Within HSE06@PBE, tin(IV) oxide (P6_322) is found to have a calculated bandgap energy of 3.78 eV. As measured, SnO2 (P42/mnm) has a band gap of 3.47 eV (298 K).
Ag2LiSn (Pm-3m) was studied in PBE+D3, where its calculated bandgap energy equals 0.00 eV.
Al2AsBi (P3m1) was studied in DFT-r2SCAN (remark: doubtful: so small a gap may close between the k-points), where its calculated bandgap energy equals 0.07 eV.
ordered ZnS0.6Se0.4 (R3m) (under uniaxial strain of -2.4% in the [1-100] direction) was studied in DFT (LDA), where its calculated bandgap energy equals 1.34 eV.
AgBr4CuRb (P4_2/mmc) was studied in DFT-PBE, where its calculated bandgap energy equals 0.00 eV.
Within WC, h-magnesium monoxide (under uniaxial strain of +1.5% in the [0001] direction) is found to have a calculated bandgap energy of 3.11 eV. Experiment gives unstrained MgO (rock-salt, Fm-3m) a band gap of 7.8 eV (approximate).
SnSiC2 (P3m1) (on the lattice of PbSiC2) was studied in GLLB-SC, where its calculated bandgap energy equals 2.09 eV.
Within DFT-HSE06, a sheet of GePb3SSe2Te is found to have a calculated bandgap energy of 1.61 eV.
Within HSE06@PBE, AlAs2B (R3m) (uniaxial [1-100] strain of +3.6%, laterally clamped) is found to have a calculated bandgap energy of 0.84 eV.
Within GW (G₀W₀@PBE), AlB3N4 (P-43m) is found to have a calculated bandgap energy of 5.12 eV.
ordered Mg0.5Zn0.5O (P3m1) was studied in WC, where its calculated bandgap energy equals 1.71 eV. Experimentally, Mg0.5Zn0.5O (alloy, P63mc) has a band gap of 4.5 eV (film).
B2 HgLa was studied in vdW-DF-cx, where its calculated bandgap energy equals 0.00 eV.
Within HSE06@PBE, Mg2GeO4 (P-3m1) (-0.5% biaxial strain in the (0001) plane) is found to have a calculated bandgap energy of 5.14 eV. Experiment gives Mg2GeO4 (spinel, Fd-3m) an optical gap of 5.1 eV (film, spectroscopic ellipsometry).
Within GLLB-SC, AlCu3In2O6 (C2/m) is found to have a calculated bandgap energy of 1.90 eV.
RuAg3 (Cmmm) was studied in DFT-PBEsol, where its calculated bandgap energy equals 0.00 eV.
Within DFT-r2SCAN, SnGeSi4N8 (Pm) is found to have a calculated bandgap energy of 3.29 eV.